Simulation summary

formula & symmetry & case & theory & result & experiment \\
\hline
Mg$_{2}$AgAl & Cmcm & (311) surface & DFT-r2SCAN & surface energy per unit area 0.87 J/m2 & - \\
BaMg$_{2}$In$_{2}$ & I4/mmm & - & DFT-r2SCAN & mass per unit volume 4.62 g/cm3; formation energy with respect to competing phases -23 meV per atom; cohesive energy of the solid 2.47 eV/atom; density of states at the Fermi level 0.44 per eV per atom & - \\
KBiSe$_{2}$ & R$\bar{3}$m & - & DFT-HSE06 & calculated E$_{g}$ (direct) 2.10 eV; calculated band gap with SOC 1.16 eV & optical gap 1.09 eV (at room temperature, by diffuse reflectance, on a powder); KBiSe2 (alloy, Fm-3m): band gap 0.84 eV (diffuse reflectance) \\
HT-TbTiGe & - & - & DFT-r2SCAN & mean atomic volume 21.2 Å³/atom & TbTiGe (P4/nmm): volume 20.76 Å³/atom (diffraction) \\